DFT-r2SCAN run on ordered AlP0.5As0.5 (R3m) finished: electron effective mass m* = 0.32 m0
r²SCAN+rVV10 run on Y2Tl2S3O (Pm), -1% biaxial strain in the (001) plane finished: electron effective mass m* = 0.62 m0
PW91 run on NaLiNb2O6 (R3), +1.5% biaxial strain in the (0001) plane, other dimensions held (remark: doubtful: the k-points may have missed a band edge, or a crossing of bands) finished: electron effective mass m* = 1.41 m0
DFT-r2SCAN run on SnSi5 (P3m1) (remark: doubtful: the gap is so narrow that the bands may be inverted) finished: electron effective mass m* = 0.28 m0
DFT (LDA) run on TaSbO5 (I4mm) finished: electron effective mass m* = 0.94 m0
DFT-PBE run on zircon-type lutetium orthovanadate finished: electron effective mass m* = 1.16 m0
DFT-PBE run on PX-phase PTO finished: electron effective mass m* = 1.09 m0
DFT-r2SCAN run on Li2KBN2 (I4/mmm) finished: electron effective mass m* = 0.49 m0
RPBE+D3 run on Cd5S3Se2 (Cm), +3% biaxial strain in the (001) plane finished: electron effective mass m* = 0.10 m0
vdW-DF-cx run on Ta2Y2CaO9 (I4/mmm), at 4 GPa finished: electron effective mass m* = 0.41 m0
DFT-r2SCAN run on ordered AlP0.25Sb0.75 (Pmm2), +1% biaxial strain in the (001) plane finished: electron effective mass m* = 0.26 m0
DFT-PBEsol run on In2AlGaSe6 (P1), on the lattice of In2AlGaS6 finished: electron effective mass m* = 0.12 m0
DFT-PBEsol run on SnSrS3 (Pnma), +3% uniaxial strain along [100] finished: electron effective mass m* = 0.52 m0
DFT-PBEsol run on SnCs2Br3I3 (R3m), -1% biaxial strain in the (11-20) plane finished: electron effective mass m* = 0.20 m0
DFT-PBE run on Cu2GaAlO4 (P2/m) finished: electron effective mass m* = 0.54 m0
DFT-PBEsol run on Ti2PbSrO6 (I4mm) (remark: doubtful) finished: electron effective mass m* = 0.64 m0
LDA+U run on FeBi2ScO6 (R3) (remark: not the ground state; doubtful) finished: electron effective mass m* = 3.07 m0
DFT-PBEsol run on Ti2CaBaO6 (Imm2), +2% biaxial strain in the (001) plane finished: electron effective mass m* = 2.03 m0
DFT-PBEsol run on ordered Zr0.6Ti0.4O2 (C2/m) (remark: doubtful) finished: electron effective mass m* = 2.39 m0
PW91 run on ordered Ti0.5Zr0.5O2 (Cmmm), on the lattice of HfZrO4 (remark: doubtful) finished: electron effective mass m* = 1.10 m0
DFT-PBEsol run on Sn2SrCaO6 (P4/mmm) finished: electron effective mass m* = 0.21 m0
mBJ run on CdS (P63mc) finished: electron effective mass m* = 0.25 m0; vs experiment: CdS (hexagonal, P63mc): electron mass = 0.21 m_e
rVV10 run on Mg4HfTiO8 (C2/m) (remark: doubtful) finished: electron effective mass m* = 1.87 m0
rev-vdW-DF2 run on RuO4 (P-43n), at 2 GPa finished: electron effective mass m* = 2.06 m0
PBE+D3(BJ) run on AuBaTeF (P4/nmm) finished: electron effective mass m* = 0.35 m0
DFT-PBE run on HfZrO4 (P-4m2), +3% uniaxial strain along [110], other dimensions held finished: electron effective mass m* = 0.84 m0
DFT-PBEsol run on LiNbCl6 (lithium hexachloroniobate) (R-3) finished: electron effective mass m* = 1.50 m0
PBE+D3 run on Li2SrGeS4 (I-42m), +0.8% biaxial strain in the (001) plane finished: electron effective mass m* = 0.46 m0
PBE+D3(BJ) run on AgKBrI (R3m) finished: electron effective mass m* = 0.27 m0
RPBE run on ordered Ge0.5Si0.5O2 (P21/c), +1% uniaxial strain along [010] finished: electron effective mass m* = 0.35 m0
GLLB-SC run on wurtzite GaN (P63mc), +1% biaxial strain in the (0001) plane finished: electron effective mass m* = 0.17 m0; vs experiment: unstrained GaN (wurtzite, P63mc): electron mass = 0.2 m_e
rev-vdW-DF2 run on ordered GeS0.5Se0.5 (P21/m), -1.5% uniaxial strain along [010] finished: electron effective mass m* = 0.25 m0